Calculated properties

Calculations on Si2CSn [Fmm2] with r²SCAN yield a lowest optical-branch frequency at the BZ center (negative for an imaginary mode) of 141.1 cm^-1.

Calculations on Nb3Fe [Fm-3m] (in the Nb3Ru lattice) with HSE yield a lowest optical-branch frequency at the BZ center (negative for an imaginary mode) of 170.1 cm^-1.

With LDA, we obtain for ordered Sn0.5Ge2.5C [Cmm2] (under 8 GPa pressure) a lowest optical-branch frequency at the BZ center (negative for an imaginary mode) of 26.05 cm^-1.

Calculations on SrNiAu2 [R3m] with LDA yield a lowest optical-branch frequency at the BZ center (negative for an imaginary mode) of 67.90 cm^-1.

Calculations on Al5P2AsN2 [I-4m2] with r²SCAN yield a lowest optical-branch frequency at the BZ center (negative for an imaginary mode) of 87.66 cm^-1, a mean electronic dielectric constant ε∞ of 7.122 and a static refractive index n(0) averaged over directions of 2.669.

With GGA-PBEsol, we obtain for ZrTiZn2Si4 [P4mm] a lowest optical-branch frequency at the BZ center (negative for an imaginary mode) of 118.6 cm^-1, an ab-plane electron-phonon resistivity at 300 K of 33.62 μΩ cm, a phonon-limited resistivity along the c axis at 300 K of 80.77 μΩ cm, an electron-phonon coupling strength λ of 0.295 and a mean free path le of conduction electrons at 300 K of 6.876 nm.

Calculations on Rb2NbSeCl5 [I4mm] (under 6 GPa pressure) with r²SCAN yield a lowest optical-branch frequency at the BZ center (negative for an imaginary mode) of 50.18 cm^-1, a mean electronic dielectric constant ε∞ of 4.309 and a static refractive index n(0) averaged over directions of 2.076.

Calculations on CaAgSeCl [R-3m] with HSE06+D3 yield a lowest optical-branch frequency at the BZ center (negative for an imaginary mode) of 46.29 cm^-1.

Calculations on beta-GaSe [P63/mmc] (+0.75% strain applied along the [1-100] axis) with PET-OMat-S+D3(BJ) (machine-learned potential) yield a lowest optical-branch frequency at the BZ center (negative for an imaginary mode) of 18.27 cm^-1.

Calculations on CrB-type YGe with GGA-PBEsol yield a lowest optical-branch frequency at the BZ center (negative for an imaginary mode) of 108.6 cm^-1.

With GGA-PBEsol, we obtain for InAl4AsSb4 [R3m] a lowest optical-branch frequency at the BZ center (negative for an imaginary mode) of 29.58 cm^-1.

Calculations on ZnSnO3 [Amm2] with HSE yield a lowest optical-branch frequency at the BZ center (negative for an imaginary mode) of 48.10 cm^-1.

With GGA-PBEsol, we obtain for RhAl3 [P63/mmc] a lowest optical-branch frequency at the BZ center (negative for an imaginary mode) of 87.55 cm^-1.

With r²SCAN, we obtain for Pb5SSe3Te [I4mm] (-2.25% uniaxial strain along [001]) a lowest optical-branch frequency at the BZ center (negative for an imaginary mode) of -64.35 cm^-1.

With GGA-PBEsol, we obtain for Ti4Fe [I4/m] a lowest optical-branch frequency at the BZ center (negative for an imaginary mode) of 94.20 cm^-1.

Calculations on ZnZrRuRh [F-43m] with GGA-PBEsol yield a lowest optical-branch frequency at the BZ center (negative for an imaginary mode) of 168.3 cm^-1, an electron-phonon coupling strength λ of 0.361 and a mean free path le of conduction electrons at 300 K of 6.377 nm.

Calculations on Hf2RuN3 [Immm] with PET-OMAD-S (machine-learned potential) yield a lowest optical-branch frequency at the BZ center (negative for an imaginary mode) of -102.3 cm^-1.

With SevenNet-l3i5 (machine-learned potential), we obtain for AgIn4AlSe8 [P-42m] a lowest optical-branch frequency at the BZ center (negative for an imaginary mode) of 36.98 cm^-1.

With GGA-PBEsol, we obtain for BeZnTe2 [Pmn21] (-2.4% strain applied along the [001] axis) a lowest optical-branch frequency at the BZ center (negative for an imaginary mode) of 52.32 cm^-1, a mean electronic dielectric constant ε∞ of 8.274 and a static refractive index n(0) averaged over directions of 2.876.

Calculations on Cs2ScO6Cl [Fm-3m] with GGA-PBEsol yield a lowest optical-branch frequency at the BZ center (negative for an imaginary mode) of -511.6 cm^-1.

With r²SCAN, we obtain for MgHgGe2As4 [I-4] (+2.4% uniaxial strain along [001], other dimensions held) a lowest optical-branch frequency at the BZ center (negative for an imaginary mode) of 43.73 cm^-1.

Calculations on CdSbBr [P21/m] (on the lattice of CdSbI) with optB88-vdW (remark: doubtful: differences from other cells or methods may come from unequal k-meshes, smearings or other settings) yield a lowest optical-branch frequency at the BZ center (negative for an imaginary mode) of 17.96 cm^-1.

With r²SCAN, we obtain for Ag2MgHgF6 [R3] (in the Na2MgHgF6 lattice) a lowest optical-branch frequency at the BZ center (negative for an imaginary mode) of -54.51 cm^-1, a mean electronic dielectric constant ε∞ of 2.897 and a static refractive index n(0) averaged over directions of 1.702.

Calculations on HfTaIn4 [P4/mmm] (-1% biaxial strain in the (001) plane) with GGA-PBEsol yield a lowest optical-branch frequency at the BZ center (negative for an imaginary mode) of 62.26 cm^-1.

With GGA-PBEsol, we obtain for Cd2MgSe3 [Imm2] a lowest optical-branch frequency at the BZ center (negative for an imaginary mode) of 41.80 cm^-1, a mean phonon thermal conductivity κph at a temperature of 300 K of 5.294 W/(m·K) and an orientation-averaged phonon thermal conductivity at 300 K for isotopically pure material of 5.394 W/(m·K).

Calculations on La3YSc2Se3S3 [Cm] with r²SCAN yield a lowest optical-branch frequency at the BZ center (negative for an imaginary mode) of 84.92 cm^-1.

Calculations on Y3TiRu4 [P4/mmm] with PET-OMat-S (machine-learned potential) yield a lowest optical-branch frequency at the BZ center (negative for an imaginary mode) of 47.46 cm^-1.

With GGA-PBEsol, we obtain for BaZnO2 [P3121] a lowest optical-branch frequency at the BZ center (negative for an imaginary mode) of 69.26 cm^-1.

With GGA-PBEsol, we obtain for fluorite-type SrCl2 (-2.4% equibiaxial strain in (111)) a lowest optical-branch frequency at the BZ center (negative for an imaginary mode) of 131.8 cm^-1, a mean phonon thermal conductivity κph at a temperature of 300 K of 2.897 W/(m·K), a phonon thermal conductivity κph in the plane normal to c at 300 K of 2.961 W/(m·K), a c-axis lattice thermal conductivity at 300 K of 2.769 W/(m·K) and an orientation-averaged phonon thermal conductivity at 300 K for isotopically pure material of 2.917 W/(m·K). In the lab, unstrained SrCl2 (Fm-3m) shows a thermal conductivity of 2.3 W/(m K) (300 K).

With GGA-PBEsol, we obtain for ZnIn2 [I4/mcm] a lowest optical-branch frequency at the BZ center (negative for an imaginary mode) of 53.35 cm^-1, an ab-plane electron-phonon resistivity at 300 K of 10.07 μΩ cm, a phonon-limited resistivity along the c axis at 300 K of 9.345 μΩ cm, an electron-phonon coupling strength λ of 0.699 and a mean free path le of conduction electrons at 300 K of 9.436 nm.

Calculations on 1T-ZrTe2 [P-3m1] (+3% uniaxial strain along [11-20], other dimensions held) with r2SCAN+D3(BJ) yield a lowest optical-branch frequency at the BZ center (negative for an imaginary mode) of 103.1 cm^-1.

Calculations on CdPb2S3 [Immm] ((001) biaxial strain, ε∥ = +1.6%, ε⊥ = 0) with GGA-PBEsol yield a lowest optical-branch frequency at the BZ center (negative for an imaginary mode) of -59.74 cm^-1.